First-principles data

r2SCAN run on Au2Na2Rb2Te5 (Imm2) finished: formation energy = -0.7 eV per atom
r²SCAN with independent particles and HSE06's gap run on SnCdSCl2 (Cmcm), gap: HSE06, wavelength: 589, thickness: 500 finished: spread of the onset of absorption between polarisations = 0.30 eV, absorption coefficient at 589 nm = 0.00 per μm, electronic permittivity by independent particles = 4.95, Abbe number = 15.8
HSE06 run on BeK2Rb2P2 (R-3m) finished: theoretical band gap = 1.7 eV
a Pourbaix diagram (r²SCAN+rVV10, with tabulated energies of ions and oxides) run on Mg21Ba4Te5 (P321), pH: 7 finished: driving force to decompose in water at pH 7 and 0 V = 3.11 eV per atom, share of its atoms other than O and H that dissolve or leave as gas at pH 7 and 0 V = 83 %, volume of the solids with oxygen that it turns into at pH 7 and 0 V, over its own = 0.0